Q: What does PBE+D4 give for monoclinic AuAl (P21/m, #11)?
A: The D(E) averaged from about 0.2 eV below to about 0.2 eV above EF is 0.275 states/eV per atom.

Task: estimate the DFT (LDA) result for a sheet of NbMoS4.
Answer: D(E) averaged from about 0.2 eV below to about 0.2 eV above EF 0.516 states/eV per atom

Q: What does PBE+U give for monoclinic GdHfF7 (P21, #4)?
A: The magnetic moment is 0.78 μB per atom.

Q: What does DFT-PBEsol give for trigonal Li2AgHF2 (P-3m1, #164) (biaxial ε∥ = +1.5%, (0001) plane)?
A: The volume per atom is 10.1 A^3/atom.

Task: estimate the MACE-MPA-0 (machine-learned potential) result for cubic NiSnSe (P213, #198).
Answer: K0 89 GPa

Task: estimate the PET-MAD-S 1.6 (machine-learned potential) result for rhombohedral CuAlSSe (R3m, #160).
Answer: min. optical phonon freq. at Γ (imag. as negative) 60.92 cm^-1

Task: estimate the DFT-PBE result for tetragonal GeSi5N8 (I-4, #82) (biaxial ε∥ = +3%, (110) plane).
Answer: effective mass of electrons 0.50 m0

Q: What does r2SCAN+D3(BJ) give for trigonal Re2S3Se (P3m1, #156) (at a pressure of 1.5 GPa)?
A: The a-axis lattice constant is 3.201 Å, the unit-cell parameter c is 12.01 Å, the volumetric mass density is 8.531 g cm⁻³, the mean nearest-neighbour (NN) spacing is 2.402 Å and the mean distance between the rhenium site and the 6 closest atoms is 2.420 Å.

Q: What does DFT-PBEsol give for tetragonal Pb2HfTiO6 (P4mm, #99)?
A: The volume per atom is 13.3 A^3/atom.

Task: estimate the DFT (LDA) result for cubic RuSi2 (Fm-3m, #225).
Answer: D(E) averaged from about 0.2 eV below to about 0.2 eV above EF 0.735 states/eV per atom and mean magnitude of the group velocity on the Fermi surface 5.640 10⁵ m/s

Q: What does MACE-MPA-0 (machine-learned potential) give for W2TaGeSi5 (Cm)?
A: The shear modulus (VRH average) is 160.3 GPa, the E_Hill is 394.6 GPa, the Hill-averaged Poisson ratio is 0.231, the speed of sound (longitudinal, polycrystalline) is 6.769 km/s, the transverse acoustic velocity vT in polycrystalline form is 4.005 km/s and the Debye temperature ΘD from the average sound velocity is 547.2 K.

Task: estimate the DFT-PBE result for 2H-CuGaO2 (P63/mmc, #194) (under biaxial strain of -1.5% in the (0001) plane, other dimensions fixed) (remark: without LO-TO splitting).
Answer: top zone-centre optical mode 737 cm^-1
In the lab, unstrained CuGaO2 (rhombohedral delafossite, R-3m) shows a highest zone-centre phonon of 729 cm⁻¹ (Raman spectroscopy).

Task: estimate the DFT-PBE result for Mn2STe (R-3m) (+2.4% uniaxial strain along [0001]).
Answer: mean magnitude of the group velocity on the Fermi surface 2.116 10⁵ m/s and largest atomic spin magnetic moment 3.670 μB

Q: What does DFT-PBE give for orthorhombic TaW2 (Fmmm, #69) (biaxial ε∥ = +2.4%, (001) plane) (remark: without LO-TO splitting)?
A: The top zone-centre optical mode is 188 cm^-1.

Task: estimate the ADP (force field) result for fcc Nb.
Answer: volume per atom 17.3 A^3/atom
Experiment gives Nb (Im-3m) a volume of 17.98 Å³/atom (diffraction).

Q: What does DFT-PBE give for cubic Si7Ge (P-43m, #215) (in the SnSi7 lattice)?
A: The K0 is 64 GPa.

Q: What does WC give for W2NbGe2Si4 (C2/m)?
A: The D(E) averaged from about 0.2 eV below to about 0.2 eV above EF is 0.287 states/eV per atom.

Task: estimate the PBE+D3(BJ) result for monoclinic Cu7Zn (P2/m, #10) (under biaxial strain of +1.6% in the (001) plane, other dimensions fixed) (remark: doubtful: it includes the strain energy of another functional's geometry).
Answer: ΔE vs. the undeformed cell 21.73 meV/atom

Q: What does DFT-PBE give for Fe2PtCo (Pmmm)?
A: The volumetric mass density is 11.88 g cm⁻³, the mean nearest-neighbour (NN) spacing is 2.543 Å, the a-axis lattice constant is 2.739 Å, the lattice parameter b is 3.432 Å, the unit-cell parameter c is 5.440 Å and the mean distance between the cobalt site and the 12 closest atoms is 2.594 Å.

Q: What does DFT-PBE give for cubic PbZrO3?
A: The ΔEf is -2.44 eV atom⁻¹.

Q: What does DFT-PBEsol give for orthorhombic FeCoPtNi (Pmm2, #25) (under uniaxial strain of +1.6% in the [010] direction, other dimensions fixed) (remark: doubtful)?
A: The ΔE vs. the undeformed cell is 2.381 meV/atom.

Q: What does MACE-MPA-0 (machine-learned potential) give for GeTiO3 (Amm2) (remark: without LO-TO splitting)?
A: The top zone-centre optical mode is 621 cm^-1.

Q: What does DFT-PBE give for tetragonal Al2Cu (I4/mmm, #139) (ε_[100] = -1%, uniaxial) (remark: doubtful)?
A: The ΔE vs. the undeformed cell is 0.585 meV/atom.

Q: What does DFT-r2SCAN give for monoclinic YScTa2O8 (P2, #3) (biaxial ε∥ = +0.75%, (010) plane)?
A: The a-axis lattice constant is 5.011 Å, the lattice parameter b is 5.644 Å, the unit-cell parameter c is 5.240 Å, the volumetric mass density is 7.000 g cm⁻³, the mean nearest-neighbour (NN) spacing is 1.973 Å and the shortest O nearest-neighbour distance is 1.891 Å.